We ran DFT-PBEsol on La4AgAuCu2Se8 (P2, monoclinic) (-1.5% uniaxial strain along [010]) and found that its maximum first-shell Cu–neighbour separation r_max is 2.412 Å and its mean strain normal to the load axis is 0.537 %.
We ran DFT-PBE on RuIr (P-6m2) (-3.6% biaxial strain in the (0001) plane, other dimensions held) and found that its DOS within ~0.2 eV of E_F is 0.919 states/eV per atom, its Fermi velocity averaged over the Fermi surface is 5.552 10⁵ m/s, its strain energy per atom is 102.6 meV/atom and its mean in-plane stress (negative in compression) is -35.97 GPa.
Experimentally, InP (F-43m) has a shear modulus of 34.3 GPa (isotropic average of measured elastic constants). Experimentally, InP (zincblende, F-43m) has a Young's modulus of 93.8 GPa (isotropic polycrystal average). We ran DFT-PBE on InP (R-3m) and found that its polycrystalline shear modulus in the Voigt-Reuss-Hill approximation is 30.50 GPa, its aggregate Young's modulus Y (VRH) is 76.85 GPa, its C11 is 96.32 GPa, its C12 is 32.44 GPa and its C13 is 23.31 GPa.
We ran PET-MAD-S 1.6 (machine-learned potential) on In2Ga2As3Sb (Pm, monoclinic) and found that its volume is 26.9 Å³/atom.